1. rhombohedral Li4SrAs2 (lithium strontium arsenide) [R-3m], Si substitutional on As, 1 in 14: r²SCAN (remark: doubtful) total spin moment per cell 0.219 Bohr magnetons, maximum atom-resolved spin moment 0.053 Bohr magnetons
2. PbGe2Br6 [R-3m], neutral Ge vacancy, 36-atom cell: rVV10 (remark: doubtful: the moment doesn't fit the electron count, so bands are partly filled on this k-mesh) total spin moment per cell 1.556 Bohr magnetons, maximum atom-resolved spin moment 0.142 Bohr magnetons
3. Mn2Co8Al3In3 [Pm]: r²SCAN cell volume per atom 12.9 Å3/atom
4. wurtz-stannite CdAg2GeS4: LDA cell volume per atom 21.8 Å3/atom
5. Ba4BiSe2 [I41/amd], S substituting for Se, 1 in 8: HSE06 substitution energy 0.01 eV
6. orthorhombic HfZrMoGe2 (hafnium zirconium molybdenum germanide) [Cmmm]: GGA-PBEsol cell volume per atom 17.3 Å3/atom
7. rhombohedral Tl4Ca4S4Br3Cl [R3m]: vdW-DF-C09 (remark: doubtful: it includes the strain energy of another functional's geometry) formation energy -1.78 eV/atom
8. monoclinic tungstyl chloride [Cc]: rVV10 formation energy -1.80 eV/atom; vs measured: WO2Cl2 (phase not stated): formation enthalpy = -186.5 kcal/mol (298 K)
9. FrRhF6 [R-3], (11-20) surface, 12.0 Å film: HSE06 (remark: doubtful: the cell isn't fully relaxed) calculated bandgap energy 1.78 eV
10. Co3Pt5 [P4/mmm]: r²SCAN (remark: doubtful: it includes the strain energy of another functional's geometry) formation energy -0.15 eV/atom
11. tetragonal intermetallic Zr12AgAl3 [P4/mmm], neutral antisite Al on the Zr sublattice (site 5 of 5), 32-atom cell: OFR2 mean density of states in a window of roughly ±0.4 eV centred on E_F 0.976 states/eV per atom
12. CdZnSSe [Pmn21], Cl substituting for Se, 1 in 8: HSE06 (remark: doubtful: it includes the strain energy of another functional's geometry) substitution energy 1.40 eV
13. intermetallic LuAu3, thin film exposing the (100) face, about 7 Å thick, with Ag for the outermost Au: GGA-PBEsol mean nearest-neighbor separation 2.862 Å, height difference Δz between the highest and lowest atoms 5.016 Å, separation between a replacement atom and the closest atom in the rest of the thin film 2.962 Å
14. trigonal La3P2S [P-3m1]: GGA-PBEsol (remark: doubtful) mean density of states in a window of roughly ±0.4 eV centred on E_F 0.331 states/eV per atom
15. Ag6InSb [P4/mmm], neutral In interstitial, 32-atom cell: r2SCAN+rVV10 mean density of states in a window of roughly ±0.4 eV centred on E_F 0.266 states/eV per atom
16. hexagonal intermetallic YPd2Al [P63/mmc], Cd substitutional on Al, 1 in 8: SOGGA mean density of states in a window of roughly ±0.4 eV centred on E_F 0.537 states/eV per atom
17. rhombohedral Pd9Te16N2 [R3m], far pair: rev-vdW-DF2 mean density of states in a window of roughly ±0.4 eV centred on E_F 0.553 states/eV per atom
18. SbSeS [Cm]: rVV10 average electron effective mass 0.29 m0
19. CsReF6 [R-3]: GGA-PBEsol cell volume per atom 18.8 Å3/atom; vs measured: volume = 18.11 Å³/atom (diffraction)
20. intermetallic Sc3Zr, thin film exposing the (0001) face, about 8 Å thick, with Y for the outermost Sc: HSE12s calculated bandgap energy 0.00 eV
21. rhombohedral lead zirconate titanate 50/50 [R3m], Au substitutional on Pb (site 2 of 2), 1 in 8: DD-r2SCANH (remark: doubtful) calculated max. energy gap near E_F 2.034 eV
22. orthorhombic Ga5Al2As7 (gallium aluminum arsenide) [Imm2], neutral Ga monovacancy (site 1 of 3), 28-atom cell: r²SCAN maximum atom-resolved spin moment 0.206 Bohr magnetons
23. monoclinic Ca6O5F (010) [C2/m], 5.1 Å film: AM05 calculated bandgap energy 0.00 eV
24. Mo7Cr [R-3m]: HSE06 mean density of states in a window of roughly ±0.4 eV centred on E_F 0.482 states/eV per atom